{"formula": "zincblende ScN", "xc": "PBE", "remark": "without LO-TO splitting", "maximum zone-center phonon frequency (no LO-TO splitting) [cm-1]": 484, "experiment": "ScN (Fm-3m): highest zone-centre phonon = 340.7 cm⁻¹ (film, spectroscopic ellipsometry)"}
{"formula": "GeBiSbSe₄", "sg": "I4̄m2, no. 119", "xc": "PET-MAD-S 1.6 (machine-learned potential)", "remark": "without LO-TO splitting", "maximum zone-center phonon frequency (no LO-TO splitting) [cm-1]": 142}
{"formula": "w-BN", "case": "under biaxial strain of -1% in the (101̄0) plane", "xc": "PET-OMat-S (machine-learned potential)", "remark": "without LO-TO splitting", "maximum zone-center phonon frequency (no LO-TO splitting) [cm-1]": 1125, "experiment": "unstrained BN (hexagonal layered (h-BN), P63/mmc): highest zone-centre phonon = 1365 cm⁻¹ (powder, Raman spectroscopy)"}
{"formula": "ordered Ge₀.₂₅Si₀.₇₅", "sg": "P3m1, no. 156", "case": "under biaxial strain of -1.2% in the (0001) plane", "xc": "PET-OMat-S (machine-learned potential)", "remark": "without LO-TO splitting", "maximum zone-center phonon frequency (no LO-TO splitting) [cm-1]": 496, "experiment": "Ge0.25Si0.75 (diamond-type random alloy, Fd-3m): highest zone-centre phonon = 502 cm⁻¹ (film, 300 K, Raman scattering)"}
{"formula": "AgMoO₃", "sg": "Pm3̄m, no. 221", "xc": "PBEsol", "remark": "without LO-TO splitting", "maximum zone-center phonon frequency (no LO-TO splitting) [cm-1]": 616}
{"formula": "In3AlGa2Sb6", "sg": "P31m", "xc": "PET-OMat-S (machine-learned potential)", "remark": "without LO-TO splitting", "maximum zone-center phonon frequency (no LO-TO splitting) [cm-1]": 274}
{"formula": "InTe", "case": "2D form", "xc": "PBE", "remark": "without LO-TO splitting", "maximum zone-center phonon frequency (no LO-TO splitting) [cm-1]": 194}
{"formula": "defect chalcopyrite HgIn₂Se₄", "case": "under biaxial strain of -0.75% in the (001) plane", "xc": "PET-MAD-S 1.6 (machine-learned potential)", "remark": "without LO-TO splitting", "maximum zone-center phonon frequency (no LO-TO splitting) [cm-1]": 215}
{"formula": "CsCdI₂Br", "sg": "Pmmm, no. 47", "case": "under uniaxial strain of +2.4% in the [010] direction, other dimensions fixed", "xc": "PET-MAD-S 1.6 (machine-learned potential)", "remark": "without LO-TO splitting", "maximum zone-center phonon frequency (no LO-TO splitting) [cm-1]": 122}
{"formula": "Pb₂ZrTiO₆", "sg": "Pmm2, no. 25", "case": "starting from the Pm structure", "xc": "PBE", "remark": "without LO-TO splitting", "maximum zone-center phonon frequency (no LO-TO splitting) [cm-1]": 718}
{"formula": "InGaO₃", "sg": "R3c, no. 161", "case": "+1.6% biaxial strain in (0001), no Poisson relaxation", "xc": "PET-MAD-S 1.6 (machine-learned potential)", "remark": "without LO-TO splitting", "maximum zone-center phonon frequency (no LO-TO splitting) [cm-1]": 625}
{"formula": "ordered Ge₀.₇₅Si₀.₂₅", "sg": "R3m, no. 160", "case": "[0001]–[112̄0] shear strain: +3.6%", "xc": "LDA", "remark": "without LO-TO splitting", "maximum zone-center phonon frequency (no LO-TO splitting) [cm-1]": 401}
{"formula": "villiaumite (NaF)", "xc": "PBEsol", "remark": "without LO-TO splitting", "maximum zone-center phonon frequency (no LO-TO splitting) [cm-1]": 243, "experiment": "highest zone-centre phonon = 250.5 cm⁻¹"}
{"formula": "ordered AlSe₀.₅S₀.₅", "sg": "Pmn2₁, no. 31", "xc": "PBE", "remark": "without LO-TO splitting", "maximum zone-center phonon frequency (no LO-TO splitting) [cm-1]": 459}
{"formula": "BaPbHf2O6", "sg": "P4/mmm", "case": "-3% biaxial strain in the (001) plane", "xc": "PBEsol", "remark": "without LO-TO splitting", "maximum zone-center phonon frequency (no LO-TO splitting) [cm-1]": 715}
{"formula": "PtS₂", "sg": "P3̄m1, no. 164", "case": "under biaxial strain of -0.8% in the (0001) plane", "xc": "LDA", "remark": "without LO-TO splitting", "maximum zone-center phonon frequency (no LO-TO splitting) [cm-1]": 338, "experiment": "PtS2 (P-3m1): highest zone-centre phonon = 343 cm⁻¹ (film, Raman)"}
{"formula": "TaP", "sg": "P6̄m2, no. 187", "case": "under biaxial strain of -1.2% in the (0001) plane", "xc": "PBE", "remark": "without LO-TO splitting", "maximum zone-center phonon frequency (no LO-TO splitting) [cm-1]": 360, "experiment": "unstrained TaP (I41md): highest zone-centre phonon = 411 cm⁻¹ (single crystal, Raman at room temperature)"}
{"formula": "LiAlO₂", "sg": "P6₃/mmc, no. 194", "xc": "SevenNet-l3i5 (machine-learned potential)", "remark": "without LO-TO splitting", "maximum zone-center phonon frequency (no LO-TO splitting) [cm-1]": 962}
{"formula": "Cs₂Pb₂Cl₃Br₃", "sg": "Cm, no. 8", "xc": "LDA", "remark": "without LO-TO splitting", "maximum zone-center phonon frequency (no LO-TO splitting) [cm-1]": 225}
{"formula": "MoRu", "sg": "P4/mmm, no. 123", "case": "at the lattice parameters of MoCu", "xc": "r2SCAN", "remark": "without LO-TO splitting", "maximum zone-center phonon frequency (no LO-TO splitting) [cm-1]": 242}
{"formula": "rock-salt VC", "sg": "Fm-3m", "case": "+2% biaxial strain in the (001) plane, other dimensions held", "xc": "r2SCAN", "remark": "without LO-TO splitting", "maximum zone-center phonon frequency (no LO-TO splitting) [cm-1]": 529}
{"formula": "B2 PtAl", "sg": "Pm3̄m, no. 221", "xc": "r2SCAN+rVV10", "remark": "without LO-TO splitting", "maximum zone-center phonon frequency (no LO-TO splitting) [cm-1]": 229}
{"formula": "Ca₆Sb₃Br₂Cl", "sg": "P31m, no. 157", "xc": "PET-OMAD-S (machine-learned potential)", "remark": "without LO-TO splitting", "maximum zone-center phonon frequency (no LO-TO splitting) [cm-1]": 223}
{"formula": "Pt₃Hg", "sg": "Pm3̄m, no. 221", "xc": "r2SCAN", "remark": "without LO-TO splitting", "maximum zone-center phonon frequency (no LO-TO splitting) [cm-1]": 169}
{"formula": "TaCu", "sg": "R3̄m, no. 166", "xc": "EAM (force field)", "remark": "without LO-TO splitting", "maximum zone-center phonon frequency (no LO-TO splitting) [cm-1]": 237}
{"formula": "SnGeSi₂O₈", "sg": "Pm, no. 6", "xc": "rigid-ion Morse (force field)", "remark": "without LO-TO splitting", "maximum zone-center phonon frequency (no LO-TO splitting) [cm-1]": 969}
{"formula": "antiperovskite Ca₃SnO", "sg": "Pm3̄m, no. 221", "case": "+1.5% biaxial strain in (001), no Poisson relaxation", "xc": "optB86b-vdW", "remark": "without LO-TO splitting", "maximum zone-center phonon frequency (no LO-TO splitting) [cm-1]": 302}
{"formula": "BaS2", "sg": "C2/c", "xc": "PBE", "remark": "without LO-TO splitting", "maximum zone-center phonon frequency (no LO-TO splitting) [cm-1]": 449, "experiment": "BaS2 (C2/c): highest zone-centre phonon = 474 cm⁻¹ (nanostructure, Raman)"}
{"formula": "ScBi₂FeO₆", "sg": "R3, no. 146", "xc": "SevenNet-l3i5 (machine-learned potential)", "remark": "without LO-TO splitting", "maximum zone-center phonon frequency (no LO-TO splitting) [cm-1]": 613}
{"formula": "Cu₃TeS₃Cl", "sg": "R3m, no. 160", "case": "under biaxial strain of -0.8% in the (0001) plane", "xc": "SevenNet-0 (machine-learned potential)", "remark": "without LO-TO splitting", "maximum zone-center phonon frequency (no LO-TO splitting) [cm-1]": 319, "experiment": "unstrained Cu3TeS3Cl (R3m): highest zone-centre phonon = 359 cm⁻¹ (powder, Raman)"}
{"formula": "B2 TiZn", "sg": "Pm-3m", "xc": "MACE-MPA-0 (machine-learned potential)", "remark": "without LO-TO splitting", "maximum zone-center phonon frequency (no LO-TO splitting) [cm-1]": 221}
{"formula": "Ge2InTaO6", "sg": "P4/mmm", "xc": "MACE-MPA-0 (machine-learned potential)", "remark": "without LO-TO splitting", "maximum zone-center phonon frequency (no LO-TO splitting) [cm-1]": 773}